zinc blende indium phosphide [F-43m, cubic], biaxially strained by +1.5% in the (111) plane
functional: DFT-PBEsol
lattice constant a: 5.915 Å
density: 4.680 g/cm³
mean distance to the nearest neighbour: 2.548 Å
shortest distance from In to its first shell of neighbours: 2.548 Å
longest distance from In to its first shell of neighbours: 2.566 Å
strain normal to the (111) plane: -0.892 %
experimental value: unstrained InP (zincblende, F-43m): a = 5.869 Å (table headed low temperature), density = 4810 kg/m³ (298 K)

rock salt strontium oxide
functional: DFT-PBEsol
lattice constant a: 5.134 Å
density: 5.086 g/cm³
mean distance to the nearest neighbour: 2.567 Å
mean distance from O to its 6 nearest neighbours: 2.567 Å
experimental value: a = 5.16 Å (rocksalt, 298 K), density = 4.9 g/cm³

WMoN2 [Pmm2]
functional: DFT-PBEsol
lattice constant a: 2.843 Å
lattice constant b: 2.849 Å
lattice constant c: 4.934 Å
density: 12.79 g/cm³
mean distance to the nearest neighbour: 2.159 Å

beta-sodium azide
functional: DFT-PBEsol
lattice constant a: 3.636 Å
lattice constant c: 15.26 Å
density: 1.853 g/cm³
mean distance to the nearest neighbour: 1.512 Å
shortest distance from Na to its first shell of neighbours: 2.502 Å
longest distance from Na to its first shell of neighbours: 2.502 Å
experimental value: a = 3.646, c = 15.223 Å (β, single crystal, X-ray diffraction), density = 1.846 g/cm³ (hexagonal, 293 K)

γ-copper(I) iodide [F-43m, cubic]
functional: DFT (r2SCAN)
lattice constant a: 6.019 Å
density: 5.800 g/cm³
mean distance to the nearest neighbour: 2.606 Å
experimental value: a = 6.05 Å (zincblende, 298 K), density = 5.67 g/cm³ (cubic, 298 K)

Zr2N2S [P-3m1], at 2 GPa
functional: DFT-PBEsol
lattice constant a: 3.583 Å
lattice constant c: 6.340 Å
density: 5.715 g/cm³
mean distance to the nearest neighbour: 2.250 Å
shortest distance from Zr to its first shell of neighbours: 2.116 Å
longest distance from Zr to its first shell of neighbours: 2.164 Å
experimental value: Zr2N2S (P-3m1) at ambient pressure: a = 3.605, c = 6.421 Å (powder, diffraction)

anatase titanium dioxide, biaxially strained by +1% in the (001) plane
functional: DFT-PBEsol
lattice constant a: 3.811 Å
lattice constant c: 9.424 Å
density: 3.876 g/cm³
mean distance to the nearest neighbour: 1.943 Å
shortest distance from O to its first shell of neighbours: 1.943 Å
longest distance from O to its first shell of neighbours: 1.974 Å
experimental value: unstrained TiO2 (anatase, I41/amd): a = 3.784, c = 9.515 Å, density = 3.894 g/cm³ (298 K)

hcp La [P63/mmc]
functional: DFT (r2SCAN)
lattice constant a: 3.829 Å
lattice constant c: 5.985 Å
density: 6.072 g/cm³
mean distance to the nearest neighbour: 3.720 Å
shortest distance from La to its first shell of neighbours: 3.720 Å
longest distance from La to its first shell of neighbours: 3.829 Å
experimental value: La (α, P63/mmc): density = 6.17 g/cm³ (300 K)

2H-silicon carbide [P63mc, hexagonal]
functional: DFT-PBEsol
lattice constant a: 3.078 Å
lattice constant c: 5.051 Å
density: 3.214 g/cm³
mean distance to the nearest neighbour: 1.884 Å
shortest distance from C to its first shell of neighbours: 1.884 Å
longest distance from C to its first shell of neighbours: 1.898 Å
experimental value: a = 3.081, c = 5.039 Å (α, wurtzite), density = 3.2 g/cm³ (2H wurtzite, single crystal, X-ray density, X-ray diffraction)

GaBP2 [P3m1, trigonal], biaxially strained by +2% in the (0001) plane
functional: DFT-PBEsol
lattice constant a: 3.557 Å
lattice constant c: 5.877 Å
density: 3.675 g/cm³
mean distance to the nearest neighbour: 2.090 Å
shortest distance from Ga to its first shell of neighbours: 2.266 Å
longest distance from Ga to its first shell of neighbours: 2.338 Å

SrGaSiH [P3m1, trigonal], biaxially strained by -1% in the (0001) plane
functional: DFT-PBEsol
lattice constant a: 4.108 Å
lattice constant c: 4.878 Å
density: 4.343 g/cm³
shortest distance from Sr to its first shell of neighbours: 2.411 Å
longest distance from Sr to its first shell of neighbours: 2.411 Å
strain normal to the (0001) plane: 0.771 %
experimental value: unstrained SrGaSiH (P3m1): a = 4.188, c = 5.003 Å (diffraction)

Heusler HfPd2Al [Fm-3m, cubic]
functional: DFT-PBEsol
lattice constant a: 6.347 Å
density: 10.87 g/cm³
mean distance to the nearest neighbour: 2.748 Å
shortest distance from Al to its first shell of neighbours: 2.748 Å
longest distance from Al to its first shell of neighbours: 2.748 Å
experimental value: a = 6.373 Å (polycrystal, powder X-ray diffraction)